Ga3ScO6 [Cm], -1.2% biaxial strain in the (001) plane / GGA-PBEsol / volume per atom: 11 A^3/atom
SiGe [P3m1] / GGA-PBEsol (remark: without LO-TO splitting) / top zone-centre optical mode: 476 cm⁻¹ [experiment: Si0.5Ge0.5 (diamond-type random alloy, Fd-3m): highest zone-centre phonon = 490 cm⁻¹ (film, 300 K, Raman scattering)]
SnGeSi4 [P3m1] / PET-MAD-S 1.6 (machine-learned potential) / compression modulus: 73 GPa
Ge2SbInTe5 [P3m1] / rVV10 / volume per atom: 31 A^3/atom